Compound, Symmetry, Case, Method, Calculated E_gap [eV], expt.
A15 Ta3Au, Pm-3n, -, vdW-DF-cx, 0.00, "band gap = 0 eV (A15, a metal, no gap)"
ordered Hf0.25Zr0.75Si, Pmmm, same cell size and shape as HfTi3Si4, r2SCAN, 0.00, -
C2SiTi, R3m, same cell size and shape as NbSiC2, PBEsol, 1.16, -
Co-Ni-Al compound CoNi3Al4, R3, same cell size and shape as CoNi3Si4, BLYP, 0.00, -
lead oxide PbO, P4/nmm, -, LDA, 1.25, "band gap = 1.94 eV (300 K, optical absorption)"
PSi, -, "ultrathin sheet, biaxial in-plane strain ε = +2%", HSE06@PBE, 2.33, -
lithium lanthanum tungsten sulfide LiLaW2S8, I-4, -, HSE06@PBE, 1.81, -
Ag3CuIn4, Pmm2, +0.75% biaxial strain in the (001) plane, LDA, 0.00, -